First-principles data

crystal	symmetry	system	functional	ionisation energy [eV]	experiment
cadmium selenide	#59	(100) surface plane, t_film = 10.8 Å	HSE	6.32	CdSe (P63mc): ionisation energy = 6.6 eV (photoemission threshold)
Ba2InPbP	#11	(010) surface plane, t_film = 4.7 Å	r²SCAN	2.45	-
Hf3Ti2S4Se6	-	atomically thin sheet	r²SCAN	5.97	-
ordered AlP0.6As0.4	-	(010)-cut slab, slab thickness ca. 8 Å, Miller indices {110} in the underlying cubic lattice, N substitution at the outermost As positions	HSE	5.69	-